DFT results

When Rh3LaB2 (P6/mmm) is measured, the volume is 13.63 Å³/atom (diffraction). SevenNet-l3i5 (machine-learned potential) gives hexagonal Rh₃LaB₂ (P6/mmm) a mean atomic volume of 13.9 Å^3/atom.